## CuMnO2 in C2/m
r2SCAN meta-GGA results
incompressibility: 129 GPa
observed: bulk modulus 116 GPa (monoclinic distorted delafossite, powder, synchrotron XRD in diamond anvil cell)

## NaPrTe2 in #166
r2SCAN+rVV10 results
incompressibility: 32 GPa

## Ca6ZrO8 in #225
r2SCAN+rVV10 results
incompressibility: 111 GPa

## TaNbTe4 in P1
r2SCAN+rVV10 results
incompressibility: 41 GPa

## Sc2Pd5Al in #55
r2SCAN meta-GGA results
incompressibility: 150 GPa

## Ti6VO12 in #1
r2SCAN+U results
incompressibility: 205 GPa

## ScNi4Cu in #216
r2SCAN meta-GGA results
incompressibility: 158 GPa

## FeB2 in #62
r2SCAN meta-GGA results
incompressibility: 327 GPa

## tetragonal Ba2MgSi2O7
r2SCAN meta-GGA results
incompressibility: 90 GPa
observed: Ba2MgSi2O7 (C2/c): bulk modulus 85 GPa (high-pressure synchrotron X-ray diffraction)

## Al5P3Se3 in Pmm2
r2SCAN+rVV10 results
incompressibility: 63 GPa

## KGdCuO3 in C2/m
r2SCAN+U+rVV10 results
incompressibility: 93 GPa

## Co2Sc2O3Se2 in #71
r2SCAN+U results
incompressibility: 111 GPa

## Li2CaI4 in Cmmm
r2SCAN+rVV10 results
incompressibility: 19 GPa

## chalcopyrite BeGeP2
r2SCAN meta-GGA results
incompressibility: 91 GPa

## Sr5CaO6 in C2/m
r2SCAN meta-GGA results
incompressibility: 96 GPa

## Sr3MnTiO7 in Cmcm
r2SCAN meta-GGA results
incompressibility: 155 GPa

## CaSbS2Br in #12
r2SCAN+rVV10 results
incompressibility: 33 GPa

## BaCaNI in #166
r2SCAN+rVV10 results
incompressibility: 48 GPa

## Fe3Ni13 in #187
r2SCAN meta-GGA results
incompressibility: 211 GPa

## PrMn2Si2B in #123
r2SCAN meta-GGA results
incompressibility: 116 GPa

## Ti3Te4 in #176
r2SCAN meta-GGA results
incompressibility: 32 GPa

## K3Ga2As2 in Immm
r2SCAN meta-GGA results
incompressibility: 26 GPa

## ZnTe
r2SCAN+rVV10 results
incompressibility: 52 GPa
observed: bulk modulus 50.6 GPa (zinc blende (ZnTe-I), powder, high-pressure XRD)

## ZrGeSb in #129
r2SCAN meta-GGA results
incompressibility: 105 GPa

## half-Heusler TaCoSn in F-43m
r2SCAN meta-GGA results
incompressibility: 180 GPa

## Ag2BeSiS4 in #7
r2SCAN meta-GGA results
incompressibility: 73 GPa

## GdCoGa5 in #123
r2SCAN meta-GGA results
incompressibility: 94 GPa

## RaSn in #63
r2SCAN meta-GGA results
incompressibility: 27 GPa

## LiSiB in #186
r2SCAN meta-GGA results
incompressibility: 119 GPa

## ZrTa2C2 in #15
r2SCAN meta-GGA results
incompressibility: 228 GPa

## Sr2O(CN2) in #15
r2SCAN meta-GGA results
incompressibility: 60 GPa

## K2Cu3Ge5O14 in P-1
r2SCAN+U results
incompressibility: 62 GPa